Calculated properties

Calculations on Ruddlesden-Popper Sr3Fe2O6 (space group I4/mmm) with DFT (r2SCAN) yield a highest vibration at Γ, without the longitudinal shift of 640 cm⁻¹, a share of the strongest infrared line in the strength of all of 46 %, a strength of the strongest infrared line of 4049 km/mol per formula unit, a strength per volume of all the infrared lines of 58.66 km/mol per Å³ and a frequency of the strongest infrared line of 293 cm⁻¹.
Calculations on AgInGeSe4 (space group I-4, tetragonal) with r2SCAN+rVV10 yield a highest vibration at Γ, without the longitudinal shift of 277 cm⁻¹, a share of the strongest infrared line in the strength of all of 30 %, a strength of the strongest infrared line of 318 km/mol per formula unit and a strength per volume of all the infrared lines of 5.88 km/mol per Å³.
With DFT (r2SCAN), we obtain for YPt2Ge (space group Pnma, orthorhombic) a highest vibration at Γ, without the longitudinal shift of 242 cm⁻¹, a lowest optical vibration of 48 cm⁻¹ and a frequency of Y in step with its own copies of 144.5 cm⁻¹.
Calculations on ScHf6N (space group C2/c, monoclinic) with DFT (r2SCAN) yield a highest vibration at Γ, without the longitudinal shift of 514 cm⁻¹, a lowest optical vibration of 60 cm⁻¹ and a frequency of Sc in step with its own copies of 204.6 cm⁻¹.
With rev-vdW-DF2, we obtain for anticotunnite Rb2S a highest vibration at Γ, without the longitudinal shift of 192 cm⁻¹.
With DFT (r2SCAN), we obtain for YAl3Ge3 (space group Cmc2_1, orthorhombic) a highest vibration at Γ, without the longitudinal shift of 373 cm⁻¹, a lowest optical vibration of 27 cm⁻¹ and a frequency of Y in step with its own copies of 130.4 cm⁻¹.
Calculations on Ruddlesden–Popper Sr3Ti2O7 (space group I4/mmm, tetragonal) with DFT (r2SCAN) yield a highest vibration at Γ, without the longitudinal shift of 689 cm⁻¹, a strongest Raman line between 120 and 400 cm⁻¹ of 180 cm⁻¹, a scattering efficiency of the strongest Raman line between 120 and 400 cm⁻¹ of 76.4 10⁻⁹ per cm and steradian, a share of the strongest Raman line between 120 and 400 cm⁻¹ in the spectrum's area of 17 % and a scattering efficiency of all the Raman lines between 120 and 400 cm⁻¹, longitudinal ones aside of 150.8 10⁻⁹ per cm and steradian.
Calculations on HfTaN (space group P4/nmm, tetragonal) with DFT (r2SCAN) yield a highest vibration at Γ, without the longitudinal shift of 538 cm⁻¹, a lowest optical vibration of 106 cm⁻¹ and a root-mean-square frequency of the vibrations of 291 cm⁻¹.
Calculations on NiHfF6 (space group R-3) with r2SCAN+U yield a highest vibration at Γ, without the longitudinal shift of 655 cm⁻¹, a share of the strongest infrared line in the strength of all of 46 %, a strength of the strongest infrared line of 1127 km/mol per formula unit, a strength per volume of all the infrared lines of 21.48 km/mol per Å³ and a frequency of the strongest infrared line of 499 cm⁻¹.
With r2SCAN+rVV10, we obtain for K2DyCl5 (space group Pnma) a highest vibration at Γ, without the longitudinal shift of 265 cm⁻¹, a strongest Raman line between 120 and 400 cm⁻¹ of 249 cm⁻¹, a scattering efficiency of the strongest Raman line between 120 and 400 cm⁻¹ of 38.7 10⁻⁹ per cm and steradian, a share of the strongest Raman line between 120 and 400 cm⁻¹ in the spectrum's area of 35 % and a scattering efficiency of all the Raman lines between 120 and 400 cm⁻¹, longitudinal ones aside of 90.0 10⁻⁹ per cm and steradian.
Calculations on lammerite (Cu3(AsO4)2) with r2SCAN+U yield a highest vibration at Γ, without the longitudinal shift of 859 cm⁻¹, a share of the strongest infrared line in the strength of all of 21 %, a strength of the strongest infrared line of 1476 km/mol per formula unit, a strength per volume of all the infrared lines of 48.31 km/mol per Å³ and a frequency of the strongest infrared line of 772 cm⁻¹.
Calculations on Ba5As3 (space group P6_3/mcm, hexagonal) with DFT (r2SCAN) yield a highest vibration at Γ, without the longitudinal shift of 141 cm⁻¹ and a lowest optical vibration of -26 cm⁻¹.
Calculations on Y3Pt4Ge6 (space group P21/m) with DFT (r2SCAN) yield a highest vibration at Γ, without the longitudinal shift of 254 cm⁻¹, a lowest optical vibration of 33 cm⁻¹ and a frequency of Y in step with its own copies of 122.1 cm⁻¹.
With DFT (r2SCAN), we obtain for Ca2RhZn6 (space group P-3m1) a highest vibration at Γ, without the longitudinal shift of 225 cm⁻¹, a lowest optical vibration of 88 cm⁻¹ and a frequency of Ca in step with its own copies of 180.2 cm⁻¹.
Calculations on beta-BaZr(PO4)2 with DFT (r2SCAN) yield a highest vibration at Γ, without the longitudinal shift of 1210 cm⁻¹ and a bulk modulus under hydrostatic pressure of 65 GPa.
With DFT (r2SCAN), we obtain for Sc2Hf3Ge4 (space group P21/c) a highest vibration at Γ, without the longitudinal shift of 243 cm⁻¹, a lowest optical vibration of 75 cm⁻¹ and a frequency of Sc in step with its own copies of 184.5 cm⁻¹.
Calculations on Rh3CuAl2 (space group P4/mmm, tetragonal) with DFT (r2SCAN) yield a highest vibration at Γ, without the longitudinal shift of 375 cm⁻¹, a lowest optical vibration of 117 cm⁻¹ and a root-mean-square frequency of the vibrations of 220.2 cm⁻¹.
With r2SCAN+rVV10, we obtain for Y2O2Se (space group P-3m1) a highest vibration at Γ, without the longitudinal shift of 468 cm⁻¹, a scattering efficiency of the strongest Raman line between 120 and 400 cm⁻¹ of 112.5 10⁻⁹ per cm and steradian, a share of the strongest Raman line between 120 and 400 cm⁻¹ in the spectrum's area of 30 % and a scattering efficiency of all the Raman lines between 120 and 400 cm⁻¹, longitudinal ones aside of 191.7 10⁻⁹ per cm and steradian.
Experiment gives Li3VO4 (Pmn21) a highest zone-centre phonon of 884 cm⁻¹ (powder, infrared absorption). Calculations on Li3VO4 (space group Pmn2_1, orthorhombic) with DFT (r2SCAN) yield a highest vibration at Γ, without the longitudinal shift of 852 cm⁻¹, a strongest Raman line between 700 and 1400 cm⁻¹ of 842 cm⁻¹, a scattering efficiency of the strongest Raman line between 700 and 1400 cm⁻¹ of 146.9 10⁻⁹ per cm and steradian, a share of the strongest Raman line between 700 and 1400 cm⁻¹ in the spectrum's area of 43 % and a scattering efficiency of all the Raman lines between 700 and 1400 cm⁻¹, longitudinal ones aside of 192.9 10⁻⁹ per cm and steradian.
With DFT (r2SCAN), we obtain for YRuGa2 (space group Pnma) a highest vibration at Γ, without the longitudinal shift of 274 cm⁻¹, a lowest optical vibration of 71 cm⁻¹ and a frequency of Y in step with its own copies of 133.9 cm⁻¹.
With DFT (r2SCAN), we obtain for VAlB (space group Cmcm, orthorhombic) a highest vibration at Γ, without the longitudinal shift of 850 cm⁻¹, a lowest optical vibration of 244 cm⁻¹ and a root-mean-square frequency of the vibrations of 425 cm⁻¹.
Calculations on ZrCuSiAs-type LaMnAsO (space group P4/nmm, tetragonal) with DFT (r2SCAN) yield a highest vibration at Γ, without the longitudinal shift of 427 cm⁻¹, a share of the strongest infrared line in the strength of all of 50 %, a strength of the strongest infrared line of 1423 km/mol per formula unit, a strength per volume of all the infrared lines of 36.67 km/mol per Å³ and a frequency of the strongest infrared line of 298 cm⁻¹.
Calculations on stannite-type Ag2ZnSnS4 with r2SCAN+rVV10 yield a highest vibration at Γ, without the longitudinal shift of 343 cm⁻¹, a frequency of the strongest infrared line of 326 cm⁻¹, a share of the strongest infrared line in the strength of all of 32 %, a strength of the strongest infrared line of 595 km/mol per formula unit and a strength per volume of all the infrared lines of 10.43 km/mol per Å³.
Calculations on HgAu2SnS4 (space group I-42m, tetragonal) with r2SCAN+rVV10 yield a highest vibration at Γ, without the longitudinal shift of 319 cm⁻¹ and a bulk modulus under hydrostatic pressure of 70 GPa.